DFT results

With DFT (r2SCAN), we obtain for AgLi₂Sr [Cmcm, No. 63] a theoretical VBM–CBM gap of 0.00 eV.
With DFT (LDA), we obtain for FeS [P6̄m2, No. 187] (remark: not the ground state) an average DOS within approximately ±0.2 eV of the Fermi level of 1.005 states/eV per atom, a Fermi-surface average of v_F of 2.312 10⁵ m/s, a spin polarization near the Fermi level of -51.78 % and a largest atomic spin magnetic moment of 1.669 Bohr magnetons. Experimentally, FeS (P-62c) has an ordered moment of 3.21 μB (for Fe).
With DFT-PBEsol, we obtain for CrLi₂O₄Sr [I4̄2m, No. 121] a theoretical VBM–CBM gap of 1.03 eV.
With hybrid DFT (HSE06), we obtain for AgAuCl₆ [P312, No. 149] (+0.75% equibiaxial strain in (0001)) a theoretical VBM–CBM gap of 1.24 eV.
With DFT (r2SCAN), we obtain for BeSnTe₄Tl₂ [Fmm2, No. 42] an E_form of -0.31 eV per atom.
Calculations on LiNbIrAl [P-42m] (+1.6% biaxial strain in the (100) plane, other dimensions held) with HSEsol yield an average DOS within approximately ±0.4 eV of the Fermi level of 0.127 states/eV per atom, a strain energy E_s of 9.195 meV per atom and an avg. in-plane stress (+ = tension) of 6.168 GPa.
Calculations on Co₆TaTi [Pmm2, No. 25] (-2% equibiaxial strain in (001)) with PET-OMat-S (machine-learned potential) yield an average volume per atom of 11.7 Å³/atom.
Calculations on CS2 [P42/mnm] (at 6 GPa) with r2SCAN+rVV10 yield a theoretical VBM–CBM gap of 1.84 eV.
Calculations on BaLiBi [P63/mmc] (+5.4% shear strain between [0001] and [1-100]) with sX-LDA yield a theoretical smallest valence-to-conduction band gap at the same k-point of 0.710 eV.
Calculations on InMnGaCl6 [P312] with DFT-PBEsol yield an electron effective mass m* of 0.95 m0.
Calculations on Fe₅Ir₄ [I4/mmm, No. 139] with DFT-PBEsol (remark: not the ground state) yield a unit-cell parameter a of 7.796 Å, a lattice parameter c of 3.614 Å, a calculated density of 15.85 g/cm³, a mean NN distance of 2.550 Å, a minimum first-shell distance around Fe of 2.521 Å and a maximum first-shell Fe–neighbour separation r_max of 2.637 Å.
Calculations on C₄Ta₄V [I4/m, No. 87] with MACE-MPA-0 (machine-learned potential) (remark: without LO-TO splitting) yield a highest-frequency Γ mode without LO–TO splitting of 693 1/cm.